{"formula": "MgGeN2", "sg": "#160", "case": "(0001) plane strained biaxially by +0.75%", "xc": "PBEsol", "εzz (z normal to the (0001) plane) [%]": -0.293}
{"formula": "Pd-Ag-Sn compound Pd3Ag3Sn2", "sg": "#6", "xc": "r²SCAN", "remark": "doubtful: it includes the strain energy of another functional's geometry", "formation energy per atom [eV/atom]": -0.04}
{"formula": "ordered Sc0.375Al0.625N", "sg": "#8", "xc": "PBEsol", "volume [Å³/atom]": 11.7}
{"formula": "AlInGa4P4As2", "sg": "Cm", "case": "-1% biaxial strain in the (100) plane", "xc": "PBE+D4", "calculated energy gap [eV]": 1.34}
{"formula": "YGaN2 (yttrium gallium nitride)", "sg": "#156", "case": "biaxially strained by +2.4% in the (0001) plane, cell otherwise fixed", "xc": "r²SCAN", "remark": "doubtful: it includes the strain energy of another functional's geometry", "total energy per atom referenced to zero strain [meV/atom]": 7.236}
{"formula": "SnGeSSe", "sg": "#6", "case": "biaxially strained by +3% in the (001) plane, cell otherwise fixed", "xc": "HSE06@PBE", "calculated energy gap [eV]": 1.50}
{"formula": "GaP", "case": "sheet, on the lattice of GaAs", "xc": "r²SCAN+D4", "electron affinity (EA) [eV]": 4.63}
{"formula": "InCu3O2 (indium copper oxide)", "sg": "#166", "case": "(0001) plane strained biaxially by +1.6%", "xc": "PBEsol", "volume [Å³/atom]": 15.6}
{"formula": "TiTaSiGe", "sg": "#59", "case": "(100) plane strained biaxially by -1.2%", "xc": "r²SCAN", "volume [Å³/atom]": 15.5}
{"formula": "PtNi3SiGe3", "sg": "#6", "case": "(001) plane strained biaxially by -3%", "xc": "MACE-MPA-0 (machine-learned potential)", "total energy per atom referenced to zero strain [meV/atom]": 16.58, "⟨σ∥⟩ (tension positive) [GPa]": -6.347}
{"formula": "SnCdSe2 (tin cadmium selenide)", "sg": "#166", "xc": "PBEsol", "formation energy per atom [eV/atom]": -0.45}
{"formula": "IrCuHg2", "sg": "P4/mmm", "xc": "PBE", "density [g/cm3]": 16.08, "nearest-neighbor distance averaged over all atoms [Å]": 2.796, "a [Å]": 3.093, "average distance from the Ir site to its 14 nearest neighbors [Å]": 3.021}
{"formula": "Ni3Cd3Te4", "sg": "Pm", "case": "-2.4% biaxial strain in the (010) plane", "xc": "PBEsol", "DOS within ~0.2 eV of EF [states/eV per atom]": 0.487, "total energy per atom referenced to zero strain [meV/atom]": 6.674, "⟨σ∥⟩ (tension positive) [GPa]": -2.089}
{"formula": "ordered Al0.25In0.75P", "sg": "#215", "xc": "LDA (VWN)", "directionally averaged hole effective mass (harmonic mean) [m_e]": 0.222}
{"formula": "CuAgInSn", "sg": "P3m1", "case": "+2% biaxial strain in the (10-10) plane", "xc": "r²SCAN", "DOS within ~0.2 eV of EF [states/eV per atom]": 0.363, "⟨vF⟩ [10⁵ m/s]": 9.797}
{"formula": "Y3CF5", "sg": "#189", "xc": "AM05", "conduction-band effective mass [m_e]": 0.47}
{"formula": "BaSrHf2O6 (barium strontium hafnium oxide)", "sg": "#44", "case": "+1.12% shear deformation between [100] and [010]", "xc": "PBEsol", "conduction-band effective mass [m_e]": 0.59}
{"formula": "Bi5SbSe6", "sg": "#156", "case": "+6.75% shear deformation between [1-100] and [0001]", "xc": "GFN1-xTB (tight binding)", "total energy per atom referenced to zero strain [meV/atom]": 10.47, "τ [GPa]": 1.809}
{"formula": "α-LiAlO2", "sg": "R-3m", "case": "+1% biaxial strain in the (0001) plane", "xc": "PBE", "remark": "without LO-TO splitting", "highest optical phonon frequency at Γ [1/cm]": 691}
{"formula": "Ba2LaNbO6 (barium lanthanum niobium oxide)", "sg": "#12", "xc": "AM05", "conduction-band effective mass [m_e]": 0.75}
{"formula": "Ba2ZrTiO6 (barium zirconium titanium oxide)", "sg": "#38", "xc": "GLLB-SC", "conduction-band effective mass [m_e]": 0.99}
{"formula": "Mo4Cr2CN5", "sg": "#156", "xc": "PBE", "DOS within ~0.4 eV of EF [states/eV per atom]": 0.543}
{"formula": "LaTaO4 (lanthanum tantalum oxide)", "sg": "#13", "xc": "BLYP", "volume [Å³/atom]": 14.6, "measured": "LaTaO4 (Cmc21): volume = 13.72 Å³/atom (diffraction)"}
{"formula": "CdZn5SeTe5", "sg": "P3m1", "xc": "HSE06@PBE", "calculated minimum vertical band gap [eV]": 1.214}